DFT results

SnSSe, 2D sheet, +1.5% uniaxial strain in its plane, at right angles to a shortest lattice vector, other dimensions held / GGA-PBE (remark: doubtful) / ionization potential: 6.44 eV
ordered Sb2S1.5Se1.5 (Pmc21), +2.4% uniaxial strain along [001] / HSE06@PBE (remark: doubtful: the step to a band edge, which was taken from another method's bands, may not hold here) / calculated smallest direct gap: 1.408 eV [observed: Sb2S1.5Se1.5 (alloy, Pnma): band gap = 1.33 eV (nanostructure, optical absorption)]
Hf4AlGeC2 (P-6m2), on the lattice of Ti4AlGeC2 / DFT-LDA / mean distance to the nearest neighbour: 2.277 Å / mean distance from the Hf site to its 3 nearest neighbours: 2.141 Å
CaF2 (Fm-3m), +2.25% shear strain between [001] and [110] / GGA-PBEsol / static dielectric constant: 8.0 [observed: unstrained CaF2 (fluorite, Fm-3m): static permittivity = 6.8]
CuNi (P-6m2), at 5 GPa / r2SCAN meta-GGA / mean Fermi velocity: 3.734 10⁵ m/s
EuNi4B (P6/mmm) / PBE+U / largest spin moment on one atom: 6.680 μB
Sn2GeTe4Se2, 2D sheet / DFT-LDA / work function: 5.53 eV
Nb2Se5 (I4/mmm), at 3 GPa / RPBE / calculated band gap: 0.00 eV
CuCr2Se4 (Fd-3m) / GGA-PBE / magnetic moment: 0.74 μB/atom [observed: saturation moment per atom = 0.7186 μB (4.2 K, magnetometry)]
VPtS4 (P-3m1), on the lattice of SnPtS4 / rev-vdW-DF2 / calculated band gap: 0.00 eV
InP / GGA-PBE / hole mass (harmonic mean over directions): 0.095 m_e [observed: hole mass = 0.4 m_e (298 K)]
Hf3CN2 (C2/m), C2/m order with 44% unlike pairs / GGA-PBE / density of states within about 0.4 eV of the Fermi level: 0.249 states/eV per atom
ordered Zr0.5Ti0.5Se2, 2D sheet, -1.6% biaxial strain in its plane / GGA-PBE / mean distance to the nearest neighbour: 2.595 Å / height between the outermost atoms: 3.233 Å / shortest distance from Zr to its first shell of neighbours: 2.669 Å / longest distance from Zr to its first shell of neighbours: 2.672 Å
Li6Hf2S7 (C2/c) / GGA-PBE / electron effective mass: 0.87 m_e
Ge2N2O (Cc), +1% uniaxial strain along [010], other dimensions held / GGA-PBEsol / hole mass (harmonic mean over directions): 1.797 m_e
Ga4As3Bi (Pmm2) / SCAN / density of states within about 0.2 eV of the Fermi level: 0.012 states/eV per atom
Pb2ScNbO6 (Amm2) / MACE-MPA-0 (machine-learned potential) / volume: 14.5 Å³/atom
CoNiAs2 (P-3m1), -1.6% uniaxial strain along [11-20] / GGA-PBE / lowest optical phonon at the zone centre (negative if imaginary): 112.9 cm⁻¹
tetragonal BaTiO3 (P4mm), +2% uniaxial strain along [100] / GGA-PBEsol / volume: 12.7 Å³/atom [observed: unstrained BaTiO3 (P4mm): volume = 12.86 Å³/atom (diffraction)]
TiWTe8 (P422) / r2SCAN meta-GGA (remark: doubtful: it includes the strain energy of another functional's geometry) / formation energy: -0.19 eV/atom
ordered Sn0.25Si0.75O2 (C2/m) / GGA-PBE / calculated smallest direct gap: 3.082 eV
LuTaO4 (P-4m2) / GW (G0W0 from PBE) (remark: doubtful) / calculated smallest direct gap: 2.871 eV
GaAlNP (R3m) / PET-MAD-S 1.6 (machine-learned potential) / bulk modulus: 99 GPa
NbMo3 (Cmmm) / SevenNet-l3i5 (machine-learned potential) / formation energy: -0.07 eV/atom